Simulation summary

crystal  space group  theory  remark  result  lab value
wurtzite indium monoarsenide  -  r2SCAN  without LO-TO splitting  highest Γ-point phonon frequency 212 cm⁻¹  InAs (P63mc): highest zone-centre phonon 217.2 cm⁻¹ (nanostructure, 78 K, Raman scattering)
cubic Ba3SrPo4  Pm-3m, No. 221  r2SCAN  -  VRH Poisson's ratio 0.252; speed of sound (longitudinal, polycrystalline) 2.878 km/s; shear sound speed (polycrystalline) 1.657 km/s; Debye temperature from elastic constants 153.8 K  -
tetragonal Ba2TaPbO6  P4/mmm, No. 123  MACE-MPA-0 (machine-learned potential)  -  K0 114 GPa  -
triclinic In4Hf2PbO12  P1, No. 1  r2SCAN  doubtful  directionally averaged hole effective mass (harmonic mean) 2.284 mₑ  -